{"compound": "CdPbSe2", "space_group": "R3m", "method": "revPBE", "theoretical band gap [eV]": 1.04}
{"compound": "AlInO3", "space_group": "P63/mmc", "system": "fixed InGaO3 cell", "method": "GW (G0W0 from PBE)", "theoretical band gap [eV]": 3.49}
{"compound": "Cu2SnGeO6", "space_group": "R3", "method": "HSE06 hybrid DFT", "theoretical band gap [eV]": 0.00}
{"compound": "cubic CaTiO3", "space_group": "Pm-3m", "system": "at 16 GPa", "method": "GW (G0W0 from PBE)", "theoretical band gap [eV]": 3.55, "experiment": "CaTiO3 (perovskite, Pnma) at ambient pressure: band gap = 3.5 eV (approximate)"}
{"compound": "Ruddlesden-Popper Ba3S7Zr2", "space_group": "I4/mmm", "method": "DFT (PBEsol)", "theoretical band gap [eV]": 0.44, "experiment": "Ba3S7Zr2 (P42/mnm): band gap = 1.28 eV (single crystal, 295 K, photoluminescence peak)"}
{"compound": "C4Cs4PdPt", "space_group": "P-3m1", "method": "HSE06@PBE", "theoretical band gap [eV]": 2.38}
{"compound": "C7Ta6Zr", "space_group": "R-3m", "system": "(0001) plane strained biaxially by -1.5%", "method": "DFT (PBEsol)", "theoretical band gap [eV]": 0.00}
{"compound": "ordered In0.5Al0.5P0.5As0.5", "space_group": "P3m1", "system": "(0001) plane strained biaxially by -1.6%", "method": "HSE06@PBE", "theoretical band gap [eV]": 1.28}
{"compound": "ordered In0.75Ga0.25Se", "space_group": "P3m1", "system": "+2% biaxial (10-10) strain at constant perpendicular cell length", "method": "HSE06@PBE", "theoretical band gap [eV]": 0.82}
{"compound": "HfO8SiZr2", "space_group": "P-4m2", "system": "fixed HfZr2TiO8 cell", "method": "DFT (PBE)", "theoretical band gap [eV]": 1.22}
{"compound": "O6PbSr2Zr", "space_group": "P4/mmm", "system": "fixed Sr2TiPbO6 cell", "method": "r2SCAN meta-GGA", "theoretical band gap [eV]": 1.70}
{"compound": "ordered MoS0.5Se1.5", "space_group": "P3m1", "method": "PBE0@PBE", "theoretical band gap [eV]": 1.75}
{"compound": "TaNb5As2P4", "space_group": "Imm2", "system": "+1% biaxial strain in the (001) plane", "method": "DFT (PBEsol)", "theoretical band gap [eV]": 0.00}
{"compound": "PtS4Sn", "system": "sheet", "method": "DFT (PBEsol)", "theoretical band gap [eV]": 1.18}
{"compound": "Ga2InP3", "space_group": "Cm", "method": "DFT-LDA", "theoretical band gap [eV]": 0.61}
{"compound": "GeHfO4", "space_group": "P-4m2", "method": "HSE06 hybrid DFT", "theoretical band gap [eV]": 2.47}
{"compound": "witherite (BaCO3)", "space_group": "Pnma", "method": "DFT (PBEsol)", "theoretical band gap [eV]": 4.38}
{"compound": "rhombohedral BaO3Ti", "system": "(0001) plane strained biaxially by +1.5%", "method": "WC", "theoretical band gap [eV]": 2.38, "experiment": "BaO3Ti (P4mm): band gap = 3.3 eV (n-type)"}
{"compound": "AlB7N8", "space_group": "Imm2", "method": "PBE+D3(BJ)", "theoretical band gap [eV]": 2.04}
{"compound": "Al6As2P3Sb", "space_group": "P3m1", "system": "fixed Ga6P3As2Sb cell", "method": "DFT (PBE)", "theoretical band gap [eV]": 0.42}
{"compound": "SSb2Te2", "system": "sheet", "method": "PBE0@PBE", "theoretical band gap [eV]": 1.79}
{"compound": "GePb2Pd3", "space_group": "R-3m", "method": "DFT-LDA", "theoretical band gap [eV]": 0.00}
{"compound": "Cd2AsBr", "space_group": "R3m", "method": "PBE0", "theoretical band gap [eV]": 0.30}
{"compound": "O6Si2Ti", "space_group": "C2/c", "method": "B3LYP", "theoretical band gap [eV]": 5.34}
{"compound": "2H-Si0.5Ge0.5", "system": "-1.5% [11-20] uniaxial strain", "method": "DFT (PBEsol)", "theoretical band gap [eV]": 0.25, "experiment": "Si0.5Ge0.5 (alloy, amorphous): optical gap = 1.45 eV (film, hydrogenated a-Si,Ge:H, about 50 at.% Ge, glow discharge, Tauc plot)"}
{"compound": "GdKSeTe", "space_group": "R3m", "system": "(0001) plane strained biaxially by +0.75%", "method": "DFT (PBE)", "theoretical band gap [eV]": 0.83}
{"compound": "As2Ge2STe4", "space_group": "R3m", "system": "(0001) plane strained biaxially by +2%", "method": "rev-vdW-DF2", "theoretical band gap [eV]": 0.33}
{"compound": "GeSi2O6", "space_group": "C2", "method": "HSE06@PBE", "theoretical band gap [eV]": 6.88}
{"compound": "zinc-blende AlP", "method": "DFT (PBEsol)", "theoretical band gap [eV]": 1.45, "experiment": "band gap = 2.45 eV (300 K)"}
{"compound": "BaO6PbZr2", "space_group": "Cm", "system": "(100) plane strained biaxially by -2.25%", "method": "DFT (PBEsol)", "theoretical band gap [eV]": 3.44}
{"compound": "B4 MgO", "method": "GW (G0W0 from LDA)", "theoretical band gap [eV]": 5.79, "experiment": "MgO (Fm-3m): band gap = 8.0 eV (probably optical gap)"}
{"compound": "Fe6Pd5Pt", "space_group": "P4/mmm", "method": "r2SCAN meta-GGA", "theoretical band gap [eV]": 0.00}